Task: estimate the optPBE-vdW result for La2AuGe in P4/mmm.
Answer: density of states N(E) averaged over approximately EF ± 0.4 eV 0.857 states/eV per atom

Task: estimate the r²SCAN+rVV10 result for a neutral Zr vacancy (next to 1 Hf, 12 Zn and 3 Zr) in HfZr2NbZn8 in Cm (36-atom cell).
Answer: density of states N(E) averaged over approximately EF ± 0.4 eV 0.754 states/eV per atom

Q: What does DFT-r2SCAN give for Mg2CdSe3 in C2/m?
A: The mass density is 5.154 g/cc, the ⟨dNN⟩ is 2.761 angstrom, the unit-cell parameter a is 20.39 angstrom, the length of lattice vector b is 3.922 angstrom, the cell length c is 6.799 angstrom and the lattice angle β of the conventional cell is 109.5 deg.

Q: What does DFT-PBEsol give for Na4BrCl3 in Pm-3m?
A: The calculated bandgap energy is 4.70 eV.

Q: What does DFT (LDA) give for a gallium dopant on an arsenic site in Ni2As in Fm-3m (x_Ga = 25%)?
A: The density of states N(E) averaged over approximately EF ± 0.4 eV is 0.678 states/eV per atom.

Q: What does SCAN+rVV10 give for TiMo3S4Se4 in P3m1?
A: The density of states N(E) averaged over approximately EF ± 0.4 eV is 0.125 states/eV per atom.

Task: estimate the DFT-r2SCAN result for Pd2AgCu5 in I4/mmm.
Answer: unit-cell parameter a 5.433 angstrom and cell length c 7.111 angstrom

Q: What does DFT-r2SCAN give for Au5CuSn6 (11-20) in P-31m (7.4 Å thick layer)?
A: The work function φ is 4.34 eV.

Task: estimate the DFT-PBEsol result for a neutral vacant boron site in YbBO3 in R-3c (40-atom host supercell, chemical potentials taken from the elemental phases).
Answer: formation enthalpy 10.81 eV

Q: What does PET-MAD-S 1.6 (machine-learned potential) give for a germanium dopant on a phosphorus site (next to 2 Nb and 4 Ta) in TaNbAsP in P1 (1 in every 12 substituted)?
A: The substitutional energy is 1.45 eV.

Q: What does PET-OMat-S (machine-learned potential) give for a sulfur dopant on a nitrogen site (next to 3 Ca, 2 Hf and 1 Zr) in Ca3HfZr2N6 in C2/m (1 in every 18 substituted)?
A: The substitutional energy is 0.20 eV.

Task: estimate the PET-MAD-S 1.6 (machine-learned potential) result for Sr3LaMgIn3 in R3m.
Answer: formation energy per atom -0.45 eV atom⁻¹

Q: What does HSE06+D3 give for a sheet of HfTiS4 in C2/m (4 layers)?
A: The ionisation energy is 6.61 eV.

Task: estimate the r²SCAN+D3(BJ)-ATM result for MgY4Zn2Al (10-10) in R-3m (7.3 Å thick layer).
Answer: work function φ 3.33 eV

Q: What does r²SCAN+SOC give for a neutral vacant tellurium site (site 1 of 2) in Sc6PTe3Se2 in C2/m (cell size N_atoms = 36)?
A: The density of states N(E) averaged over approximately EF ± 0.4 eV is 0.497 states/eV per atom.

Q: What does DFT-PBEsol give for a germanium dopant on a phosphorus site in LiZnPO4 in I-4 (1 in every 5 substituted)?
A: The substitutional energy is 5.31 eV.

Q: What does DFT-HSE06 give for a neutral vacant silver site in MgY3Ag4 in P4/mmm (32-atom host supercell, chemical potentials taken from the elemental phases) (remark: doubtful: it includes the strain energy of another functional's geometry)?
A: The formation enthalpy is 1.17 eV.

Q: What does MEAM (force field) give for Fe in Fm-3m?
A: The mean atomic volume is 11.8 Å3/atom.
Experimentally, Fe (Im-3m) has a volume of 11.73 Å³/atom (diffraction).

Q: What does HSEsol give for a neutral nitrogen interstitial in YNi11Si in C2/m (cell size N_atoms = 26)?
A: The density of states N(E) averaged over approximately EF ± 0.4 eV is 0.293 states/eV per atom, the spin polarization P close to the Fermi level is -16.63 %, the net μ_spin per cell is 14.36 Bohr magnetons and the maximum atom-resolved spin moment is 1.002 Bohr magnetons.

Task: estimate the DFT-r2SCAN result for SrIrCoO6 in P312 (remark: without LO-TO splitting).
Answer: highest phonon wavenumber at q = 0 (without LO–TO splitting) 733 cm⁻¹

Task: estimate the r²SCAN+D3(BJ)-ATM+SOC result for ThIrSi3 (100) in I4mm (8.5 Å thick layer).
Answer: calculated bandgap energy 0.00 eV
In the lab, bulk ThIrSi3 (tI10, I4mm) shows a band gap of 0 eV (a metal, no gap).

Task: estimate the DFT-PBEsol result for Hg2SnSiAs4 in I-4.
Answer: formation energy per atom 0.00 eV atom⁻¹

Q: What does DFT-PBEsol give for a tin dopant on a gallium site (next to 3 As and 1 Sb) in In2GaAs2Sb in P1 (1 in every 6 substituted)?
A: The calculated electronic gap between occupied and empty levels is 0.000 eV.

Task: estimate the DFT-r2SCAN result for the (110) surface of TaNb4Mn5 in P4/mmm (8.6 Å film).
Answer: net spin moment 0.49 Bohr magnetons per atom

Q: What does DFT-r2SCAN give for Ca substituting for K in KAg2AlF6 in R-3 (1 in 4) (remark: doubtful)?
A: The net μ_spin per cell is 0.390 Bohr magnetons and the maximum atom-resolved spin moment is 0.016 Bohr magnetons.

Q: What does DFT (LDA) give for Sn3Se2S4 in P-1 (remark: doubtful)?
A: The me* is 0.37 m₀.

Task: estimate the DFT-PBEsol result for HgZn2Se3 (010) in Cc (18.5 Å thick layer).
Answer: ionisation energy 5.51 eV

Q: What does DFT-PBEsol give for BaMn3As3 (0001) in P63/m (4.1 Å thick layer)?
A: The ionisation energy is 4.63 eV.

Q: What does r²SCAN+SOC give for Zn2GeTe4 in I-42m (remark: doubtful: it includes the strain energy of another functional's geometry)?
A: The formation energy per atom is -0.32 eV atom⁻¹.

Q: What does r²SCAN+D3(BJ) give for CuCl4 in C2/m?
A: The net spin moment is 0.20 Bohr magnetons per atom.

Q: What does DFT-PBEsol give for a neutral oxygen interstitial in PtZn3 in Pm-3m (32-atom supercell, Pt-rich conditions) (remark: doubtful)?
A: The formation enthalpy is -1.38 eV.

Q: What does DFT-PBEsol give for Mg8Au3Sn2 (010) in Cmmm (13.7 Å thick layer)?
A: The surface energy γ is 0.85 J/m2.